{"formula": "BaCo2O4", "sg": "P21, No. 4", "xc": "r²SCAN+U", "crystal density [g cm⁻³]": 4.81}
{"formula": "tetragonal PbSnF4", "xc": "r²SCAN+rVV10", "crystal density [g cm⁻³]": 7.12, "E_hull (compound itself excluded from the hull) [meV per atom]": -12, "cohesive energy per atom [eV/atom]": 4.21, "experimental value": "density = 6.57 g/cm³ (tetragonal, X-ray density)"}
{"formula": "Tl2TiS3", "sg": "P21/m, No. 11", "xc": "r²SCAN+rVV10", "crystal density [g cm⁻³]": 6.59, "E_hull (compound itself excluded from the hull) [meV per atom]": 2, "cohesive energy per atom [eV/atom]": 4.14}
{"formula": "TmNiGe2", "sg": "Immm, No. 71", "xc": "DFT (PBE)", "remark": "4f moments left out", "magnetic moment [μB per atom]": 0.00}
{"formula": "elpasolite Rb2NaYF6", "xc": "r²SCAN+rVV10", "average volume per atom [A^3/atom]": 16.8, "experimental value": "volume = 17.59 Å³/atom (diffraction)"}
{"formula": "Ir2CuBe3", "sg": "P-3m1, No. 164", "case": "non-spin-polarized", "xc": "r2SCAN meta-GGA", "crystal density [g cm⁻³]": 12.69, "cohesive energy per atom [eV/atom]": 5.43, "electronic density of states at the Fermi level N(EF) [per eV per atom]": 0.18}
{"formula": "CsRbFe2O4", "sg": "P21, No. 4", "xc": "r²SCAN+U", "maximum local magnetic moment [μ_B]": 3.67, "saturation magnetization [T]": 0.00, "E(lowest non-FM order) − E(FM) [meV per magnetic atom]": -339}
{"formula": "CuGeSeI", "sg": "P3m1, No. 156", "xc": "DD-r²SCANH with spin-orbit coupling", "offset of the lowest direct gap above the band gap computed with DD-r²SCANH [eV]": 0.02}
{"formula": "Na6(C2)(CN2)2", "sg": "C2/m", "xc": "r2SCAN meta-GGA", "magnetic moment [μB per atom]": 0.00}
{"formula": "NaGeTaO5", "sg": "C2/c, No. 15", "xc": "r2SCAN meta-GGA", "elastic shear modulus [GPa]": 53, "E [GPa]": 133}
{"formula": "VW2GaB4", "sg": "Pmmm", "xc": "r2SCAN meta-GGA", "magnetic moment [μB per atom]": 0.00}
{"formula": "BaMnRuP2", "sg": "Cmme, No. 67", "xc": "r2SCAN meta-GGA", "magnetic moment [μB per atom]": 0.00}
{"formula": "CsV2AsO8", "sg": "P-3, No. 147", "xc": "r2SCAN meta-GGA", "E_form [eV/atom]": -2.16}
{"formula": "KAgCdTe2", "sg": "I-4m2, No. 119", "xc": "DFT (PBEsol)", "E_form [eV/atom]": -0.52}
{"formula": "FeTiF7", "sg": "Imma, No. 74", "xc": "r²SCAN+U", "maximum local magnetic moment [μ_B]": 4.09, "saturation magnetization [T]": 0.00, "E(lowest non-FM order) − E(FM) [meV per magnetic atom]": -46}
{"formula": "BaCaMo2O8", "sg": "P-3m1, No. 164", "xc": "HSE06 hybrid DFT", "computed direct band gap [eV]": 6.04, "crystal density [g cm⁻³]": 3.62, "E_hull (compound itself excluded from the hull) [meV per atom]": 29}
{"formula": "BaThS5", "sg": "Pmmm, No. 47", "xc": "r2SCAN meta-GGA", "average volume per atom [A^3/atom]": 25.0}
{"formula": "SrSeO4", "sg": "P21/c, No. 14", "xc": "G₀W₀@r²SCAN, before the exciton", "one-shot GW bandgap before subtracting the exciton binding energy [eV]": 7.38}
{"formula": "LiMgFeF6", "sg": "Pc", "case": "double counting: following, kelvin: 600", "xc": "PBEsol+DMFT at 600 K, paramagnetic", "largest long-lived local moment along one axis in paramagnetic DMFT [μ_B]": 4.8, "maximum instantaneous local moment along a single axis (DMFT) [μ_B]": 4.83}
{"formula": "NpPt2GeSi", "sg": "P4/nmm", "xc": "r2SCAN meta-GGA", "E_form [eV/atom]": -0.92}
{"formula": "Ni7O8", "sg": "C2/m, No. 12", "xc": "PBE+U", "remark": "the magnetic order is undecided", "magnetic moment [μB per atom]": 0.53}
{"formula": "CsRbZrF6", "sg": "F-43m, No. 216", "xc": "HSE06 hybrid DFT", "computed direct band gap [eV]": 9.40}
{"formula": "EuCuBeSi2", "sg": "I-4m2, No. 119", "xc": "DFT (PBE)", "E_form [eV/atom]": -0.43}
{"formula": "Co2O3", "sg": "C2/m, No. 12", "xc": "r²SCAN+U+rVV10", "E_form [eV/atom]": -0.92}